DFT results

MgLiCl2Br [P2_1/m, No. 11], neutral Mg vacancy defect, 30-atom cell | DFT-HSE06 | computed largest E_g near the Fermi energy: 3.445 eV | computed energy gap between occupied and unoccupied states: 2.216 eV
Ta2NbW4 intermetallic [Cm, No. 8], neutral antisite W on the Ta sublattice (14-fold site), 28-atom cell | DFT-r2SCAN | average displacement of first-nearest-neighbor atoms away from the defect site: -0.009 Å | maximum displacement of a host atom from its unrelaxed position: 0.034 Å
W2Al5 intermetallic [P4/mbm, No. 127], neutral antisite Al on the W sublattice, 42-atom cell, W-rich | DFT-PBEsol (remark: doubtful) | E_form: 0.1 eV
lithium palladium iodide (Li2PdI6), Mg replacing Li in a sheet, 1 in 8 | DFT-r2SCAN | lattice parameter a: 7.128 Å | thickness excluding van der Waals radii: 3.234 Å | average distance from the dopant site to its 6 nearest neighbors: 2.907 Å | relative change in area per atom: 0.091 %
AlGaAsSb [Pmm2, No. 25] | PET-OMAD-S (machine-learned potential) | volume per atom: 26 Å3/atom
thallium cadmium bromide (TlCdBr3) [Pnma, No. 62], (001)-oriented surface, 15.2 Å film | DFT-r2SCAN | surface energy: 0.1 J m⁻²
SnPb6Se2Te5 [I4mm, No. 107], As replacing Te (site 1 of 5), 20% As | DFT-PBEsol (remark: doubtful) | total spin magnetic moment of the cell: 0.174 Bohr magnetons | highest spin moment of any atom: 0.079 Bohr magnetons
titanium molybdenum carbide (Ti7MoC4) [R3m, No. 160], neutral Ti vacancy defect (site 2 of 3), 24-atom cell | DFT-HSE06 | N(E) within ~0.4 eV of E_F: 0.335 states/eV per atom
PdCuSn4 [Fmmm], neutral Sn-on-Pd antisite, 24-atom cell, from the pure elements | r2SCAN+SOC (remark: doubtful: it includes the strain energy of another functional's geometry) | E_form: 2.4 eV
AgNi4Sn intermetallic [F-43m, No. 216] | DFT-PBEsol | N(E) within ~0.4 eV of E_F: 1.092 states/eV per atom
GeSb2Te4 [R-3m, No. 166] | DFT-r2SCAN | lattice parameter a: 4.295 Å | lattice constant c: 39.26 Å [measured: a = 4.252, c = 41.13 Å (21-layer polytype, powder, X-ray diffraction)]
IrCo2Al4 intermetallic [R-3m, No. 166], (0001)-oriented surface, 6.5 Å film | rev-vdW-DF2 | computed VBM–CBM gap: 0.0 eV
magnesium scandium oxide (Mg3Sc9O2) [P-3m1, No. 164] | DFT (LDA) | N(E) within ~0.4 eV of E_F: 0.999 states/eV per atom
nickel copper selenide (Ni4CuSe8) [F-43m, No. 216], (001)-oriented surface, 4.9 Å film | PBEsol+DMFT | computed VBM–CBM gap: 0.0 eV
ScHf2Zn9 [C2/m], (100) surface, 4.2 Å film | DFT-PBEsol | surface energy: 1.6 J m⁻²
AgLi2PSe4 [I-42m, No. 121] | DFT-PBEsol | C33: 38.26 GPa | C44: 8.64 GPa | maximum zone-centre vibrational frequency of the computational cell: 418.0 1/cm | median photon energy hν for optical transitions: 4.335 eV | Li3PSe4–Ag3PSe4 mixing energy (I-42m endmembers as reference): -5.679 meV atom⁻¹ | isotropic Poisson ratio (VRH): 0.380